First-principles data

Q: What does DFT (r2SCAN) give for tetragonal NbO₆Pb₂Sc (space group P4/mmm) (remark: without LO-TO splitting)?
A: The highest phonon wavenumber at q = 0 (without LO–TO splitting) is 750 1/cm.

Q: What does DFT (PBEsol) give for α-CsCl (space group Pm-3m) (-1.5% biaxial strain in the (111) plane) (remark: without LO-TO splitting)?
A: The highest phonon wavenumber at q = 0 (without LO–TO splitting) is 104 1/cm.
In experiments on CsCl (Pm-3m), the highest zone-centre phonon is 101 cm⁻¹ (film, far-infrared transmission).

Q: What does DFT (PBEsol) give for tetragonal Br₂CsF (space group P4/mmm) (remark: without LO-TO splitting)?
A: The highest phonon wavenumber at q = 0 (without LO–TO splitting) is 275 1/cm.

Q: What does TPSS give for cubic ordered AlSb₀.₂₅As₀.₇₅ (space group P4̄3m) (remark: without LO-TO splitting)?
A: The highest phonon wavenumber at q = 0 (without LO–TO splitting) is 383 1/cm.

Task: estimate the PET-MAD-S 1.6 (machine-learned potential) result for tetragonal MoRu₂Ti (space group P4/mmm) (on the lattice of TiNbRu2) (remark: without LO-TO splitting).
Answer: highest phonon wavenumber at q = 0 (without LO–TO splitting) 245 1/cm

Q: What does GFN1-xTB (tight binding) give for monoclinic ordered W₀.₅Mo₀.₅SSe (space group Pm) (remark: without LO-TO splitting)?
A: The highest phonon wavenumber at q = 0 (without LO–TO splitting) is 388 1/cm.

Q: What does SevenNet-0 (machine-learned potential) give for rock-salt ZrN (space group Fm-3m) (remark: without LO-TO splitting)?
A: The highest phonon wavenumber at q = 0 (without LO–TO splitting) is 334 1/cm.

Task: estimate the SevenNet-l3i5 (machine-learned potential) result for tetragonal Ba₂O₆RuSn (space group P4/mmm) (remark: without LO-TO splitting).
Answer: highest phonon wavenumber at q = 0 (without LO–TO splitting) 635 1/cm

Q: What does GFN1-xTB (tight binding) give for orthorhombic GeSi₅ (space group Pmma) (remark: without LO-TO splitting)?
A: The highest phonon wavenumber at q = 0 (without LO–TO splitting) is 441 1/cm.

Q: What does GFN1-xTB (tight binding) give for a freestanding sheet of gallium arsenide (remark: without LO-TO splitting)?
A: The highest phonon wavenumber at q = 0 (without LO–TO splitting) is 282 1/cm.

Q: What does DFT (PBE) give for NbAl5 (space group P6322) (+1.6% uniaxial strain along [0001], other dimensions held) (remark: without LO-TO splitting)?
A: The highest phonon wavenumber at q = 0 (without LO–TO splitting) is 339 1/cm.

Q: What does DFT-LDA give for 1T-titanium diselenide (space group P3̄m1) (-2.4% biaxial strain in the (0001) plane, other dimensions held) (remark: without LO-TO splitting)?
A: The highest phonon wavenumber at q = 0 (without LO–TO splitting) is 333 1/cm.

Task: estimate the DFT (PBE) result for tetragonal BrFRb₂ (space group P4/mbm) (at 8 GPa) (remark: without LO-TO splitting).
Answer: highest phonon wavenumber at q = 0 (without LO–TO splitting) 263 1/cm

Q: What does PBE+D3 give for cubic indium bismuthide (space group Fm3̄m) (remark: without LO-TO splitting)?
A: The highest phonon wavenumber at q = 0 (without LO–TO splitting) is 90 1/cm.

Task: estimate the rigid-ion Morse (force field) result for tetragonal ordered Mg₀.₈Zn₀.₂O (space group I4/m) (remark: without LO-TO splitting).
Answer: highest phonon wavenumber at q = 0 (without LO–TO splitting) 609 1/cm

Q: What does PET-OMAD-S+D3(BJ) (machine-learned potential) give for 2H-SnS2 (space group P-3m1) (+3% biaxial strain in the (0001) plane) (remark: without LO-TO splitting)?
A: The highest phonon wavenumber at q = 0 (without LO–TO splitting) is 312 1/cm.
Experiment gives unstrained SnS2 (P-3m1) a highest zone-centre phonon of 339 cm⁻¹ (single crystal, room-temperature far-infrared reflectivity).

Task: estimate the DFT (PBE) result for wurtzite zinc oxide (-0.8% uniaxial strain along [1-100]) (remark: without LO-TO splitting).
Answer: highest phonon wavenumber at q = 0 (without LO–TO splitting) 510 1/cm
Experiment gives unstrained ZnO (P63mc) a highest zone-centre phonon of 551.7 cm⁻¹ (single crystal, 10 K, inelastic neutron scattering).

Task: estimate the PBE+D3(BJ) result for rhombohedral Sb₂Se₂Te (space group R3̄m) (+3% biaxial strain in the (0001) plane, other dimensions held) (remark: without LO-TO splitting).
Answer: highest phonon wavenumber at q = 0 (without LO–TO splitting) 178 1/cm

Q: What does DFT (PBE) give for ZrC (space group Fm-3m) (on the lattice of TiC) (remark: without LO-TO splitting)?
A: The highest phonon wavenumber at q = 0 (without LO–TO splitting) is 636 1/cm.

Task: estimate the PET-OMat-S (machine-learned potential) result for Zn2PCl (space group P3m1) (remark: without LO-TO splitting).
Answer: highest phonon wavenumber at q = 0 (without LO–TO splitting) 350 1/cm

Q: What does PET-OMat-S (machine-learned potential) give for InGaPAs (space group R3m) (+1% biaxial strain in the (0001) plane) (remark: without LO-TO splitting)?
A: The highest phonon wavenumber at q = 0 (without LO–TO splitting) is 323 1/cm.

Task: estimate the PET-MAD-S 1.6 (machine-learned potential) result for Ti2V2Si3Ge (space group Pm) (remark: without LO-TO splitting).
Answer: highest phonon wavenumber at q = 0 (without LO–TO splitting) 480 1/cm

Q: What does PET-OMAD-S (machine-learned potential) give for monoclinic Be₃Cd₅Te₈ (space group Cm) (remark: without LO-TO splitting)?
A: The highest phonon wavenumber at q = 0 (without LO–TO splitting) is 451 1/cm.

Task: estimate the MACE-MPA-0 (machine-learned potential) result for cubic potassium antimonide (remark: without LO-TO splitting).
Answer: highest phonon wavenumber at q = 0 (without LO–TO splitting) 125 1/cm

Task: estimate the PET-OMat-S (machine-learned potential) result for tetragonal ordered Cd₁.₅Zn₁.₅P₂ (space group P4̄2m) (remark: without LO-TO splitting).
Answer: highest phonon wavenumber at q = 0 (without LO–TO splitting) 291 1/cm

Task: estimate the MACE-MPA-0 (machine-learned potential) result for trigonal AgB₂C₂Li (space group P3̄m1) (remark: without LO-TO splitting).
Answer: highest phonon wavenumber at q = 0 (without LO–TO splitting) 684 1/cm

Q: What does DFT (PBE) give for CdZnTe2 (space group P-4m2) (remark: without LO-TO splitting)?
A: The highest phonon wavenumber at q = 0 (without LO–TO splitting) is 164 1/cm.

Task: estimate the DFT (r2SCAN) result for tetragonal ordered Ge₀.₂Si₀.₈C (space group I4̄) (remark: without LO-TO splitting).
Answer: highest phonon wavenumber at q = 0 (without LO–TO splitting) 858 1/cm

Q: What does DFT (PBEsol) give for CsRbI2 (space group P4/mmm) (remark: without LO-TO splitting)?
A: The highest phonon wavenumber at q = 0 (without LO–TO splitting) is 74 1/cm.

Task: estimate the PET-OMAD-S (machine-learned potential) result for Rb5Au3 (space group P3m1) (remark: without LO-TO splitting).
Answer: highest phonon wavenumber at q = 0 (without LO–TO splitting) 116 1/cm

Task: estimate the DFT (PBE) result for Mg2GaAl3O8 (space group C2/m) (remark: without LO-TO splitting).
Answer: highest phonon wavenumber at q = 0 (without LO–TO splitting) 723 1/cm

Q: What does RPBE give for ScAlN2 (space group P4/mmm) (+2% uniaxial strain along [100], other dimensions held) (remark: without LO-TO splitting)?
A: The highest phonon wavenumber at q = 0 (without LO–TO splitting) is 596 1/cm.